Computed values

Compound & Symmetry & Case & Functional & Remark & Total magnetic moment per atom [μB per atom] & measured \\
\hline
PdFe2 & Fmmm & on the lattice of MnFe2 & DFT (PBEsol) & - & 1.65 & - \\
CaNiSi$_{2}$O$_{6}$ clinopyroxene & - & ε_[001] = +1%, uniaxial & DFT (PBE) & - & 0.20 & - \\
MnCoNi2 & F-43m & on the lattice of PdCoNi2 & DFT (PBE) & - & 1.64 & - \\
CrTiCN & R3m, no. 160 & -3% biaxial strain parallel to (0001), zero out-of-plane strain & DFT (PBEsol) & doubtful & 0.15 & - \\
Fe$_{3}$Co$_{2}$Ni & P2/m, no. 10 & (100) plane strained biaxially by +2% & DFT (PBE) & - & 2.07 & - \\
CoNiCu & P3m1, no. 156 & - & DFT (PBEsol) & - & 0.69 & - \\
PtNi$_{3}$ & Cmmm, no. 65 & - & WC & - & 0.52 & Ni0.75Pt0.25 (alloy): saturation moment per atom = 0.44 μB \\
MnFe$_{2}$Al & I4/mmm, no. 139 & (100) plane strained biaxially by +1% & DFT (PBEsol) & - & 0.00 & unstrained MnFe2Al (Fm-3m): saturation moment per atom = 0.395 μB (magnetization) \\
FeSe & Cmme & at 4 GPa & DFT-LDA & - & 0.00 & - \\
LiMnF$_{3}$ & Pm$\bar{3}$m, no. 221 & - & LDA+U & - & 0.00 & - \\
VPd2Te4Se2 & P3m1 & - & PBE+D3(BJ) & - & 0.18 & - \\
NaAgCuF$_{4}$ & Pc, no. 7 & under +2.25% shear between [010] and [001] & PBEsol+U & - & 0.14 & - \\